Calculated properties

We ran r2SCAN on TiRhBe$_{2}$ [No. 225] and found that its volume per atom is 11.3 Å³/atom.
When Pd3HgTlSe2 [R-3m] is calculated with PBEsol, quasi-harmonic to first order, the α$_{L}$ (directional mean, 300 K, PBEsol) is 16.4 10⁻⁶/K, the DFT-PBEsol average linear TEC in the range 300–1000 K is 16.9 10⁻⁶/K and the thermodynamic Gruneisen parameter γ$_{th}$ from PBEsol at T = 300 K is 1.83.
We ran HSE06 on Cu$_{2}$ZnBr$_{4}$ [No. 111] and found that its computed bandgap is 2.79 eV.
When Ti$_{2}$NbSb [No. 131] is calculated with r2SCAN, the width of the spectral range with hyperbolic behavior is 0.00 eV, the metric chroma (C*) is 5, the CIELAB L* is 80, the a* (redness/greenness) is 0.00, the b* is 5 and the smallest principal value of ħω_p is 3.21 eV.
When Lu(BF$_{4}$)F$_{2}$ [No. 62] is calculated with r2SCAN (remark: without LO-TO splitting), the ω$_{max}$(Γ) is 1153 cm-1.
We ran HSE06, on the structure from r2SCAN, of the electrons alone, at long wavelengths on CaTa2O6 [P-31m] and found that its HSE06 birefringence is 0.298 and its index of refraction calculated with HSE06 is 1.935.
We ran r2SCAN on Li$_{2}$HgOF$_{2}$ [No. 36] and found that its volume per atom is 13.3 Å³/atom.
When InSnSeCl [No. 31] is calculated with r2SCAN, the hole effective mass in the heaviest direction is 2.06 m_e, the hole DOS mass is 0.63 m_e, the separation ΔE between the top valence band and the next lower band at the hole band edge is 0.40 eV and the minimum energy spacing between the highest and second-highest valence bands near the band edge is 0.07 eV.
When ordered Ga$_{0.5}$Al$_{0.5}$As [No. 156] is calculated with r2SCAN+rVV10, the ρ$_{calc}$ is 4.53 g/cc, the formation energy ΔE$_{cp}$ relative to the most competing phases is 1 meV/atom and the cohesive energy per atom is 3.75 eV atom⁻¹.
When Hf6PbSn [Pm-3] is calculated with PBEsol, the E$_{f}$ is -0.16 eV atom⁻¹.
When NaAlSe$_{2}$ [No. 122] is calculated with r2SCAN, the volume per atom is 26.2 Å³/atom. Experiment gives NaAlSe2 (C2/c) a volume of 24.88 Å³/atom (diffraction).
When PoSe2 [P-3m1] is calculated with r2SCAN+rVV10, the E$_{f}$ is -0.14 eV atom⁻¹.
When In$_{2}$TeSe$_{2}$ [No. 9] is calculated with r2SCAN+rVV10, the ρ$_{calc}$ is 5.43 g/cc, the formation energy ΔE$_{cp}$ relative to the most competing phases is 14 meV/atom and the cohesive energy per atom is 3.21 eV atom⁻¹.
We ran r2SCAN+rVV10 on Rh$_{3}$Ga$_{2}$Pb [No. 191] and found that its current spin polarization (I$_{maj}$ − I$_{min}$)/(I$_{maj}$ + I$_{min}$) is 0.0 %, its RMS Fermi velocity v$_{F}$,rms is 6.68 10⁵ m/s, its smallest principal plasma frequency is 2.53 eV, its electron mean free path–resistivity product λρ_0 is 23.7 10⁻¹⁶ Ω m², its ρλ along the best axis is 12.0 10⁻¹⁶ Ω m² and its resistivity–mean free path product along the least favorable axis is 46.3 10⁻¹⁶ Ω m².
We ran r2SCAN+rVV10 on RbB$_{2}$F$_{7}$ [No. 7] and found that its low-frequency dielectric constant is 4.3.
We ran r2SCAN on NaGa$_{2}$Al$_{2}$ [No. 139] and found that its electrical resistivity at 300 K is 8.9 uOhm cm.
When Lu2AlSi2 [Immm] is calculated with r2SCAN, the computed bandgap is 0.00 eV.
We ran r2SCAN on Rb$_{2}$NaSbF$_{6}$ [No. 225] and found that its highest zone-centre vibrational wavenumber excluding the longitudinal-optical (LO) shift is 473 cm-1.
When Ca$_{5}$Ga$_{2}$N$_{4}$ [No. 64] is calculated with r2SCAN, the volume per atom is 17.4 Å³/atom.
We ran r2SCAN on Ba$_{4}$AlSi$_{3}$ [No. 26] and found that its max. atomic moment is 0.04 μ_B, its magnetic polarization J is 0.02 T and its magnitude of the spin polarisation P at the Fermi energy is 20 %.
We ran r2SCAN on Ba(N$_{3}$)$_{2}$ [No. 97] and found that its E$_{f}$ is -0.22 eV atom⁻¹. When Ba(N3)2 (monoclinic, P21/m) is measured, the formation enthalpy is -22.3 kJ/mol (298 K).
We ran HSE06 on ordered CaSe$_{0.5}$S$_{0.5}$ [No. 166] and found that its magnetization M is 0.00 μB/atom.
We ran r2SCAN on SrHgSn$_{2}$O$_{6}$ [No. 31] and found that its volume per atom is 12.9 Å³/atom.
When RhVO$_{4}$ [No. 65] is calculated with HSE06, the computed bandgap is 0.00 eV.
When GaAl4Sb5O20 [I41md] is calculated with r2SCAN, the ρ$_{calc}$ is 5.93 g/cc, the formation energy ΔE$_{cp}$ relative to the most competing phases is 1 meV/atom and the cohesive energy per atom is 5.10 eV atom⁻¹.
We ran PBE on Li$_{2}$Ba$_{3}$Ag$_{2}$Au$_{2}$ [No. 139] and found that its ρ$_{calc}$ is 6.69 g/cc, its formation energy ΔE$_{cp}$ relative to the most competing phases is 55 meV/atom, its cohesive energy per atom is 2.63 eV atom⁻¹ and its D(E$_{F}$) is 0.71 per eV per atom.
We ran r2SCAN+rVV10 on Cs$_{2}$AgF$_{3}$ [No. 71] and found that its computed bandgap is 2.02 eV.
We ran r2SCAN+rVV10 on ScOCl [No. 166] and found that its ρ$_{calc}$ is 3.29 g/cc, its formation energy ΔE$_{cp}$ relative to the most competing phases is -55 meV/atom and its cohesive energy per atom is 6.14 eV atom⁻¹.
When La$_{2}$NIBr$_{2}$ [No. 46] is calculated with r2SCAN, the volume per atom is 29.3 Å³/atom.
When L21 MgNi$_{2}$Sn (compare: unasked) is calculated with PBEsol, the PBEsol equilibrium volume is 14.13 Å³/atom and the PBEsol formation enthalpy ΔH$_{f}$ at 0 K is -0.292 eV atom⁻¹. When MgNi2Sn (Fm-3m) is measured, the volume is 14.17 Å³/atom (diffraction).
We ran r2SCAN+rVV10 on cubic PbF$_{2}$ and found that its ρ$_{calc}$ is 7.96 g/cc, its formation energy ΔE$_{cp}$ relative to the most competing phases is 13 meV/atom and its cohesive energy per atom is 4.20 eV atom⁻¹. Experiment gives it a density of 7.66 g/cm³ (CaF2 type). Experiment gives PbF2 (phase not stated) a cohesive energy of 3.51 eV per atom (heats of formation).
When KCl$_{2}$F [No. 187] is calculated with an optimally tuned hybrid, the computed bandgap is 7.57 eV.